Calculated properties

PBEsol run on ordered Si₀.₅Ge₀.₅ (P3m1), uniaxial strain ε = +1.5% along [0001] (remark: without LO-TO splitting) finished: highest zone-center phonon = 472 cm-1 [lab value: Si0.5Ge0.5 (diamond-type random alloy, Fd-3m): highest zone-centre phonon = 490 cm⁻¹ (film, 300 K, Raman scattering)]
SevenNet-l3i5 (machine-learned potential) run on Pb₂TiVO₆ (P4/mmm) (remark: without LO-TO splitting) finished: highest zone-center phonon = 632 cm-1
PET-OMat-S (machine-learned potential) run on MnFe₂NiB₂ (Fmm2) (remark: without LO-TO splitting) finished: highest zone-center phonon = 532 cm-1
r2SCAN run on SnHfO₄ (Cmmm) (remark: doubtful: two programs disagree under PBEsol; without LO-TO splitting) finished: highest zone-center phonon = 785 cm-1
PBEsol run on vanadium mononitride (VN) (P6₃/mmc), (0001) plane strained biaxially by -1% (remark: without LO-TO splitting) finished: highest zone-center phonon = 646 cm-1
PET-MAD-S 1.6+D3(BJ) (machine-learned potential) run on beta-indium monoselenide (P6₃/mmc) (remark: without LO-TO splitting) finished: highest zone-center phonon = 234 cm-1 [lab value: highest zone-centre phonon = 227 cm⁻¹ (micro-Raman at room temperature)]
PET-OMAD-S (machine-learned potential) run on ordered Cd₀.₅Zn₀.₅Te (P4̄m2) (remark: without LO-TO splitting) finished: highest zone-center phonon = 174 cm-1
PET-OMat-S (machine-learned potential) run on LaIrSi₃ (I4mm), (001) plane strained biaxially by -2% (remark: without LO-TO splitting) finished: highest zone-center phonon = 386 cm-1
PBEsol run on ordered Si₀.₂₅Ge₀.₇₅O₂ (Immm) (remark: without LO-TO splitting) finished: highest zone-center phonon = 847 cm-1
PET-MAD-S 1.6+D3(BJ) (machine-learned potential) run on NaLi₃H₈N₄ (C2), under an applied pressure of 1.5 GPa (remark: without LO-TO splitting) finished: highest zone-center phonon = 3505 cm-1
PET-OMat-S (machine-learned potential) run on Mn3ZnSSe3 (Pm) (remark: without LO-TO splitting) finished: highest zone-center phonon = 270 cm-1
PET-OMat-S+D3(BJ) (machine-learned potential) run on ordered InAs₀.₇₅P₀.₂₅ (P4̄3m) (remark: without LO-TO splitting) finished: highest zone-center phonon = 294 cm-1
PET-OMAD-S (machine-learned potential) run on wurtzite MgO (P63mc), +2.25% shear strain between [1-100] and [11-20] (remark: without LO-TO splitting) finished: highest zone-center phonon = 525 cm-1 [lab value: unstrained MgO (rocksalt, Fm-3m): highest zone-centre phonon = 401 cm⁻¹ (powder, IR absorption)]
r2SCAN run on TiSnSSe₃, nanosheet (remark: without LO-TO splitting) finished: highest zone-center phonon = 335 cm-1
GFN1-xTB (tight binding) run on GaAl₂As₃ (P3m1) (remark: without LO-TO splitting) finished: highest zone-center phonon = 349 cm-1
optB88-vdW run on cesium silver bismuth chloride (Cs₂AgBiCl₆) (Fm3̄m), lattice fixed to that of Cs₂AgInCl₆ (remark: without LO-TO splitting) finished: highest zone-center phonon = 310 cm-1 [lab value: unstrained Cs2AgBiCl6 (Fm-3m): highest zone-centre phonon = 280 cm⁻¹ (single crystal, Raman spectroscopy at 532 nm)]
LDA run on indium(III) fluoride (InF₃) (Pm3̄m), -3% biaxial (110) strain at constant perpendicular cell length (remark: doubtful; without LO-TO splitting) finished: highest zone-center phonon = 700 cm-1
PBEsol run on Cu₃TaAs₂I₂ (Cmm2), under an applied pressure of 3 GPa (remark: without LO-TO splitting) finished: highest zone-center phonon = 278 cm-1
PW91 run on IrO2 (Pa-3) (remark: without LO-TO splitting) finished: highest zone-center phonon = 678 cm-1 [lab value: IrO2 (rutile, P42/mnm): highest zone-centre phonon = 752 cm⁻¹ (Raman scattering)]
Tersoff (force field) run on Ge5Si3 (P3m1), at 4 GPa (remark: without LO-TO splitting) finished: highest zone-center phonon = 529 cm-1
PET-MAD-S 1.6 (machine-learned potential) run on Sn₂GeSiO₈ (C2/m) (remark: without LO-TO splitting) finished: highest zone-center phonon = 828 cm-1
PBEsol run on HfSn₃O₈ (Pmmm), (010) plane strained biaxially by +1.5% (remark: without LO-TO splitting) finished: highest zone-center phonon = 740 cm-1
PBEsol run on cesium sodium indium chloride (Cs₂NaInCl₆) (Fm3̄m), +1.6% biaxial (001) strain at constant perpendicular cell length (remark: without LO-TO splitting) finished: highest zone-center phonon = 276 cm-1 [lab value: unstrained Cs2NaInCl6 (Fm-3m): highest zone-centre phonon = 292 cm⁻¹ (powder, Raman spectroscopy)]
LDA run on Hg₃Se₂Te (P3m1) (remark: without LO-TO splitting) finished: highest zone-center phonon = 179 cm-1
PET-OMat-S (machine-learned potential) run on ZnH₂O₂, nanosheet (remark: without LO-TO splitting) finished: highest zone-center phonon = 3787 cm-1
PET-OMAD-S (machine-learned potential) run on carbon (C), nanosheet, in-plane uniaxial ε = -1%, ⊥ shortest lattice translation (remark: without LO-TO splitting) finished: highest zone-center phonon = 1605 cm-1
r2SCAN run on ordered Ge₀.₅Si₂.₅N₄ (Pm), (100) plane strained biaxially by -2.4% (remark: without LO-TO splitting) finished: highest zone-center phonon = 1102 cm-1
PBE run on CuPt-ordered In₀.₅Ga₀.₅Sb (R3m), (0001) plane strained biaxially by -1.2% (remark: without LO-TO splitting) finished: highest zone-center phonon = 198 cm-1
PBE run on CaCdAsI (Pmm2) (remark: without LO-TO splitting) finished: highest zone-center phonon = 226 cm-1
MACE-MPA-0 (machine-learned potential) run on NbAu (P4/nmm) (remark: without LO-TO splitting) finished: highest zone-center phonon = 202 cm-1
r2SCAN run on layered hexagonal AlN (P63/mmc), -0.75% biaxial strain in the (10-10) plane (remark: without LO-TO splitting) finished: highest zone-center phonon = 709 cm-1 [lab value: AlN (F-43m): highest zone-centre phonon = 646 cm⁻¹ (film, infrared spectroscopic ellipsometry)]
SevenNet-l3i5 (machine-learned potential) run on PdNiSi₂ (P2₁/m) (remark: without LO-TO splitting) finished: highest zone-center phonon = 364 cm-1